DFT results

Compound, Space group, System, Method, Remark, Result, lab value
CoCuAl₂, "Cmme, no. 67", "biaxial ε_∥ = +3%, (001) plane", EAM (force field), doubtful: it relaxed to a cell whose proportions differ from the given one's by over 8%, atomic volume 14.7 Å³ per atom, -
wolframite NiWO₄, -, -, BLYP, -, largest atomic spin magnetic moment 1.554 μ_B, "ordered moment = 2.25 μB (single crystal, for Ni, single-crystal neutron diffraction)"
ordered LiTa₀.₅Nb₀.₅O₃, "C2/m, no. 12", -, LDA, -, direction-averaged hole mass m_h (harmonic mean) 1.596 m0, -
D022 TiAl₃, -, -, PET-MAD-S 1.6 (machine-learned potential), -, atomic volume 15.6 Å³ per atom, -